Li2CoSnO4 in P2/m; DFT-HSE06; atomic volume: 9.9 A^3/atom
Cd4SSeTe2 in P-42m; DFT (LDA); atomic volume: 29.6 A^3/atom
SnSiGe2 in Fmm2, biaxial ε_∥ = +1.5%, (010) plane; PET-OMat-S (machine-learned potential); atomic volume: 27.9 A^3/atom
epsilon-Bi2O3; DFT (LDA); atomic volume: 17.0 A^3/atom [measured: volume 17.62 Å³/atom (293 K, diffraction)]